{"compound": "orthorhombic LaCuMg2S4", "space_group": "Cmcm", "method": "r2SCAN with spin–orbit coupling", "r2SCAN E_g w/ SOC [eV]": 1.47}
{"compound": "tetragonal Sr2BiNbO6", "space_group": "P4mm", "method": "r2SCAN with spin–orbit coupling", "r2SCAN E_g w/ SOC [eV]": 1.94}
{"compound": "rhombohedral KTl2SbCl6", "space_group": "R3", "method": "r2SCAN with spin–orbit coupling", "r2SCAN E_g w/ SOC [eV]": 3.21}
{"compound": "monoclinic Tl3BS4", "space_group": "C2", "method": "r2SCAN with spin–orbit coupling", "r2SCAN E_g w/ SOC [eV]": 1.45}
{"compound": "CuAlBrCl3", "space_group": "P1", "method": "r2SCAN with spin–orbit coupling", "r2SCAN E_g w/ SOC [eV]": 3.12, "measured": "CuAlBrCl3 (alloy, P-42c): optical gap = 4.39 eV (diffuse reflectance onset)"}
{"compound": "triclinic C28H28P6", "space_group": "P-1", "method": "r2SCAN with spin–orbit coupling", "r2SCAN E_g w/ SOC [eV]": 3.17}
{"compound": "monoclinic Li3YSc2Te6", "space_group": "C2/m", "method": "r2SCAN with spin–orbit coupling", "r2SCAN E_g w/ SOC [eV]": 0.67}
{"compound": "Na3Ga(SO4)3", "space_group": "R-3", "method": "r2SCAN with spin–orbit coupling", "r2SCAN E_g w/ SOC [eV]": 5.72}
{"compound": "tetragonal cesium perrhenate", "space_group": "I41/amd", "method": "r2SCAN with spin–orbit coupling", "r2SCAN E_g w/ SOC [eV]": 4.81}
{"compound": "tetragonal RbAuPo2", "space_group": "P4/mbm", "method": "r2SCAN with spin–orbit coupling", "r2SCAN E_g w/ SOC [eV]": 0.00}
{"compound": "monoclinic RaIr4S8", "space_group": "C2/m", "method": "r2SCAN with spin–orbit coupling", "r2SCAN E_g w/ SOC [eV]": 0.91}
{"compound": "Ba3SrCa2Mo2O12", "space_group": "P-4m2", "method": "r2SCAN with spin–orbit coupling", "r2SCAN E_g w/ SOC [eV]": 2.47}
{"compound": "MgAl2I8", "space_group": "C2/m", "method": "r2SCAN with spin–orbit coupling", "r2SCAN E_g w/ SOC [eV]": 3.04}
{"compound": "tetragonal Cs3ZrOF5", "space_group": "I4mm", "method": "r2SCAN with spin–orbit coupling", "r2SCAN E_g w/ SOC [eV]": 5.01}
{"compound": "monoclinic BaCa2CdBr8", "space_group": "P2/m", "method": "r2SCAN with spin–orbit coupling", "r2SCAN E_g w/ SOC [eV]": 3.63}
{"compound": "trigonal Rb3Lu(AsO4)2", "space_group": "P-3m1", "method": "r2SCAN with spin–orbit coupling", "r2SCAN E_g w/ SOC [eV]": 4.48}
{"compound": "tetragonal CsNaCdS2", "space_group": "I-4m2", "method": "r2SCAN with spin–orbit coupling", "r2SCAN E_g w/ SOC [eV]": 2.25}
{"compound": "tetragonal Ag2ZnSiO4", "space_group": "I-4", "method": "r2SCAN with spin–orbit coupling", "r2SCAN E_g w/ SOC [eV]": 0.85}
{"compound": "monoclinic Ba2SrPbSe4", "space_group": "P2/m", "method": "r2SCAN with spin–orbit coupling", "r2SCAN E_g w/ SOC [eV]": 2.21}
{"compound": "rhombohedral lanthanum magnesium titanate (La2MgTiO6)", "space_group": "R-3", "method": "r2SCAN with spin–orbit coupling", "r2SCAN E_g w/ SOC [eV]": 3.69}
{"compound": "orthorhombic Y3NS3", "space_group": "Pnma", "method": "r2SCAN with spin–orbit coupling", "r2SCAN E_g w/ SOC [eV]": 1.81}
{"compound": "monoclinic CHF2KO4S2", "space_group": "P21/c", "method": "r2SCAN with spin–orbit coupling", "r2SCAN E_g w/ SOC [eV]": 5.67}
{"compound": "monoclinic BaNbO(IO3)5", "space_group": "Cc", "method": "r2SCAN with spin–orbit coupling", "r2SCAN E_g w/ SOC [eV]": 3.30, "measured": "band gap = 3.64 eV"}
{"compound": "triclinic C3H4KN3OS3", "space_group": "P-1", "method": "r2SCAN with spin–orbit coupling", "r2SCAN E_g w/ SOC [eV]": 2.50}